{"compound": "trigonal molybdenum ruthenium hydride Mo₃Ru₃H₅", "space_group": "P3m1, #156", "method": "r²SCAN", "net magnetization [μB/atom]": 0.00}
{"compound": "orthorhombic KCdF3", "space_group": "Pnma", "method": "r²SCAN", "average volume per atom [A^3/atom]": 16.2, "measured": "volume 16.13 Å³/atom (diffraction)"}
{"compound": "Be2AsO2", "space_group": "P3", "method": "r²SCAN+rVV10", "density [g/cm3]": 3.01, "signed distance to the hull of all other phases (positive above) [meV/atom]": 191, "atomization energy per atom [eV atom⁻¹]": 5.53}
{"compound": "NaTi2O4", "space_group": "Imma", "method": "r²SCAN", "density [g/cm3]": 3.85, "signed distance to the hull of all other phases (positive above) [meV/atom]": 87, "atomization energy per atom [eV atom⁻¹]": 6.06, "density of states at the Fermi level [per eV per atom]": 0.23}
{"compound": "rhombohedral KIO₃", "space_group": "R3c, #161", "method": "HSE06", "average volume per atom [A^3/atom]": 18.5, "measured": "KIO3 (P1): volume 17.76 Å³/atom (diffraction)"}
{"compound": "triclinic iron vanadium oxide Fe₃V₂O₈", "space_group": "P1̄, #2", "method": "r²SCAN+U", "density [g/cm3]": 4.63, "signed distance to the hull of all other phases (positive above) [meV/atom]": 81}
{"compound": "pyroxmangite (MnSiO₃)", "method": "r²SCAN+U", "density [g/cm3]": 3.75, "signed distance to the hull of all other phases (positive above) [meV/atom]": -5, "measured": "MnSiO3 (rhodonite, triclinic, P-1): density 3.72 g/cm³"}
{"compound": "tetragonal YCo₆ intermetallic", "space_group": "P4₂/mnm, #136", "system": "transition: Curie", "method": "PBE force theorem, Monte Carlo", "Curie temperature TC from force-theorem exchange parameters [K]": 1074}
{"compound": "Ca2Fe2O5", "space_group": "P4mm", "method": "r²SCAN+U", "calculated min. direct gap [eV]": 2.06}
{"compound": "CaSiF6", "space_group": "R-3m", "method": "r²SCAN0", "net magnetization [μB/atom]": 0.00}
{"compound": "hexagonal GdRhPb intermetallic", "space_group": "P6̄2m, #189", "method": "r²SCAN", "shear modulus μ [GPa]": 38, "Young's modulus E [GPa]": 102}
{"compound": "orthorhombic YbNiAl₂ intermetallic", "space_group": "Cmcm, #63", "method": "PBEsol", "PBEsol band gap excluding f states (at the Hubbard-I valence) [eV]": 0.0}